DFT results

At the rev-vdW-DF2 level, orthorhombic CdSn2ZnO4 (No. 44) shows a formation energy of -1.2 eV per atom.

At the r²SCAN level, rhombohedral BaScB2O6 (No. 148) (ε_[1-100] = -1%, uniaxial) shows a computed band gap of 0.0 eV.

At the r2SCAN+rVV10 level, orthorhombic VCo4Ga3 (No. 65) (Cmmm ordering, 42% unlike pairs) (remark: doubtful: it includes the strain energy of another functional's geometry) shows an energy relative to the I4/mmm order of 16.57 meV/atom.

According to GW (G0W0 from HSE06), ε-indium monoselenide (No. 187) (+3.6% strain along [11-20], no Poisson relaxation) has a computed band gap of 1.3 eV. Experiment gives unstrained InSe (P-6m2) a band gap of 1.31 eV (4 K, near-band-edge photoluminescence peak).

At the PBEsol+D3 level, triclinic CF5NS2 (No. 2) (pressure: 4.5 GPa) shows a computed band gap of 2.4 eV.

At the r²SCAN level, tetragonal Ti2MoAl (No. 123) shows a lattice constant a of 3.250 Å, a lattice constant c of 6.085 Å, a density of 5.649 g/cm³ and a mean distance to the nearest neighbour of 2.732 Å.

According to HSE06+D3, 1T-hafnium diselenide has a computed band gap of 1.1 eV. Measurements on it find a band gap of 1.1 eV.

According to r2SCAN+D3(BJ), monoclinic CH3F (No. 14) has a volume of 9 Å³ per atom.

According to r²SCAN, ZrNbW4Cr2N4 (I4mm) (-1.2% uniaxial strain along [001]) has a lattice constant a of 4.324 Å, a lattice constant c of 15.00 Å, a density of 12.78 g/cm³, a mean distance to the nearest neighbour of 2.111 Å, a shortest distance from Cr to its first shell of neighbours of 1.928 Å and a longest distance from Cr to its first shell of neighbours of 1.969 Å.

At the PBEsol level, monoclinic LuSc2InN4 (No. 10) shows a density of 7.516 g/cm³, a mean distance to the nearest neighbour of 2.261 Å, a lattice constant a of 5.597 Å, a lattice constant b of 3.248 Å, a lattice constant c of 5.633 Å and a β of the conventional cell of 109.9 °.

According to PBEsol, Sr3Sc2Cu2O5Se2 (I4/mmm) has a hole mass (harmonic mean over directions) of 0.782 m_e.

At the PBEsol level, orthorhombic NaLi2AgI4 (No. 40) shows a bulk modulus of 17 GPa.

According to HSE06, trigonal NaGeBiTe3 (No. 156) has an electron effective mass of 0.18 electron masses.

According to HSE06, chalcopyrite-type zinc germanium phosphide (ε_[110] = +3%, uniaxial) has a lattice constant a of 5.553 Å, a lattice constant c of 10.59 Å, a density of 4.068 g/cm³, a mean distance to the nearest neighbour of 2.343 Å, a shortest distance from Zn to its first shell of neighbours of 2.383 Å and a longest distance from Zn to its first shell of neighbours of 2.413 Å. Measurements on unstrained ZnGeP2 (chalcopyrite, I-42d) find a = 5.465, c = 10.771 Å (298 K) and a density of 4.17 g/cm³.

According to non-SCC DFTB+LJ (tight binding), triclinic C16H30Si2 (No. 2) (pressure: 1.5 GPa) (remark: doubtful) has a hole mass (harmonic mean over directions) of 7.093 m_e.

According to PET-MAD-S 1.6+D3(BJ) (machine-learned potential), trigonal WSSe (No. 156) (P3m1 ordering, 13% unlike pairs) has a formation energy of -0.8 eV per atom.